Calculated properties

Task: estimate the PBE+D3(BJ) result for β-Si3N4 in P63/m, No. 176 (remark: doubtful: it includes the strain energy of another functional's geometry).
Answer: enthalpy of formation -1.12 eV atom⁻¹
Experiment gives it a formation enthalpy of -828 kJ/mol (powder, 298.15 K, fluorine combustion calorimetry).

Q: What does PET-OMat-S (machine-learned potential) give for Hf2ZrC2N in C2/m?
A: The enthalpy of formation is -1.32 eV atom⁻¹.

Q: What does PBEsol give for a sheet of Hf4Zr2Se11S?
A: The enthalpy of formation is -1.34 eV atom⁻¹.

Q: What does PET-MAD-S 1.6+D3(BJ) (machine-learned potential) give for monoclinic In2Al2N3As in Cm, No. 8?
A: The enthalpy of formation is -0.57 eV atom⁻¹.